[r2SCAN+rVV10] Re₃C in Cmcm, at p = 6 GPa: mean atomic volume = 12.0 Å3/atom
[rev-vdW-DF2] Sc₂B₃N₅ in Fmm2: mean atomic volume = 10.4 Å3/atom
[non-SCC DFTB (tight binding)] high tridymite (silica): mean atomic volume = 16.2 Å3/atom [lab value: volume = 15.23 Å³/atom (diffraction)]
[PET-MAD-S 1.6 (machine-learned potential)] PtSn4 in Ccce, -2.4% biaxial strain in the (001) plane: mean atomic volume = 23.3 Å3/atom [lab value: unstrained PtSn4 (Ccce): volume = 23.39 Å³/atom (diffraction)]
[PET-MAD-S 1.6+D3(BJ) (machine-learned potential)] Ba3B2N4 in P212121, +1.6% biaxial strain in the (001) plane: mean atomic volume = 19.4 Å3/atom [lab value: unstrained Ba3B2N4 (P212121): volume = 19.25 Å³/atom (diffraction)]
[GGA-PBEsol] TaV₂W₃ in Cmmm: mean atomic volume = 15.2 Å3/atom
[Tersoff (force field)] 3C-silicon carbide in F4̄3m, biaxially strained by +0.5% in the (001) plane: mean atomic volume = 10.2 Å3/atom [lab value: unstrained SiC (F-43m): volume = 10.35 Å³/atom (diffraction)]
[PBE+D3(BJ)] VMoS₂Se₂ in P3m1, biaxially strained by +0.75% in the (0001) plane: mean atomic volume = 18.3 Å3/atom
[r²SCAN] ScTaO4 in Cmc21: mean atomic volume = 12.7 Å3/atom
[PBE+D3(BJ)] 1T-tin diselenide, uniaxial strain ∥ [11̄00]: +3%: mean atomic volume = 25.8 Å3/atom [lab value: unstrained SnSe2 (P-3m1): volume = 25.64 Å³/atom (diffraction)]
[revTPSS] WPt in Pmma: mean atomic volume = 14.9 Å3/atom
[GGA-PBE] VMn₂Al in P4/mmm (remark: doubtful): mean atomic volume = 12.3 Å3/atom